Calculations on Au2HgGeS4 [Pmn21] with DFT (r2SCAN) yield a V/N of 23.6 Å³/atom.
With DFT-PBEsol, we obtain for Hf4ZnInC2 [P-6m2] a bulk modulus B of 135 GPa.
With DFT-PBEsol, we obtain for LiMgLa2Rh2Si4 [C222] (remark: doubtful: it relaxed to a cell whose proportions differ from the given one's by over 8%) an electronic density of states near the Fermi level (within about 0.4 eV) of 0.613 states/eV per atom, a Voigt–Reuss–Hill shear modulus of 53.18 GPa, a Young's modulus (Voigt–Reuss–Hill average) of 137.2 GPa, an ω_max(Γ) of the simulation cell of 470.3 cm⁻¹, an energy of mixing ΔE_mix (reference states: MgLaRhSi2 and LiLaRhSi2, both in space group I-4m2) of 12.37 meV per atom and a Voigt-Reuss-Hill Poisson ratio ν_VRH of 0.290.
Calculations on an ultrathin sheet of indium tribromide [C2/m] (1 layer) with r2SCAN+D3(BJ) yield a cleavage energy Ecl of 0.18 J m-2.
With r2SCAN+rVV10, we obtain for neutral V_O (site 1 of 5) in LuScHfO5 [Cmc21] (32-atom cell, from the pure elements) an E_f of 6.98 eV.
Calculations on Ir_Sr in antiferrodistortive strontium titanium trioxide (1 in 8) with hybrid DFT (HSE06) yield a substitutional energy of 10.38 eV.
Calculations on Ag substituting for Ru in RuFeRhGa [F-43m] (1 in 8) with DFT-PBEsol yield an electronic density of states near the Fermi level (within about 0.4 eV) of 0.630 states/eV per atom, a near-EF spin polarization of 14.53 %, a cell spin magnetic moment of 33.22 μB and a maximum atom-resolved spin moment of 3.113 μB.
Calculations on a sheet of W3MoS8 [Pm] (1 layer) with HSE06+D3(BJ) yield a calculated band gap of 2.28 eV. In experiments on Mo0.25W0.75S2 (alloy, P63/mmc), the band gap is 2.27 eV (1 layer, 300 K, scanning tunnelling spectroscopy).
With SevenNet-0 (machine-learned potential), we obtain for MoPd2 [Immm] a V/N of 15.2 Å³/atom.
With DFT-PBEsol, we obtain for the (11-20) surface of Ti4CrAlC2 [P-6m2] (7.5 Å film) a workfunction of 3.28 eV.
With evGW0@r2SCAN, we obtain for Mg5STeSe3 [Cm] a calculated band gap of 3.62 eV.
With SevenNet-0 (machine-learned potential), we obtain for Te substituting for As in SrCaCu2As2 [P-3m1] (1 in 8) a substitutional energy of -0.15 eV.
With TM, we obtain for In_Ge in Sc4Ge3 [I-43d] (1 in 12) (remark: doubtful: the average over energy may be far from the value at the Fermi level itself, and can even change the other way) an electronic density of states near the Fermi level (within about 0.4 eV) of 0.453 states/eV per atom.
Calculations on a Mn2TiS4(010) slab [Cm] (6.4 Å film) with hybrid DFT (HSE06) (remark: doubtful) yield a calculated band gap of 0.28 eV.
Calculations on a BaAg2SnS2Se2(100) slab [C2] (12.3 Å film) with mBEEF yield an ionisation energy of 5.23 eV.
With HSE06+D3(BJ), we obtain for a sheet of Sn2O3 [C2/m] (2 layers) an ionisation energy of 5.68 eV.
With DFT (r2SCAN), we obtain for ThCd2 [P6/mmm] a V/N of 25.4 Å³/atom.
With BEEF-vdW, we obtain for Hf substituting for Gd in GdPd2In [Fm-3m] (1 in 8) an electronic density of states near the Fermi level (within about 0.4 eV) of 0.649 states/eV per atom, a near-EF spin polarization of -11.45 %, a cell spin magnetic moment of 50.2 μB and a maximum atom-resolved spin moment of 6.803 μB.
With DFT-PBEsol, we obtain for neutral V_Ni in CoFeNiO4 [Imma] (28-atom cell, from the pure elements) (remark: doubtful) an E_f of 1.59 eV.
Calculations on Zn_Au in Pt3Au [Cmmm] (1 in 8) with DFT (r2SCAN) yield a substitutional energy of -1.82 eV.
With DFT (r2SCAN), we obtain for neutral Se_i in Y5SiSe4 [I4/m] (30-atom cell, from the pure elements) an E_f of 1.82 eV.
Calculations on neutral Ni_Sn (6-fold site) in CuNi3Sn2Sb [Cm] (35-atom cell, from the pure elements) with PET-OMat-S (machine-learned potential) yield an E_f of 1.54 eV.
With DFT (r2SCAN), we obtain for In2Sn3S7 [P21/m] a calculated widest gap in the density of states around EF of 0.700 eV and a calculated HOMO-LUMO gap of 0.700 eV.
Calculations on a Sc2CrH6(111) slab [Fm-3m] (3.7 Å film) with HISS yield an ionisation energy of 3.56 eV.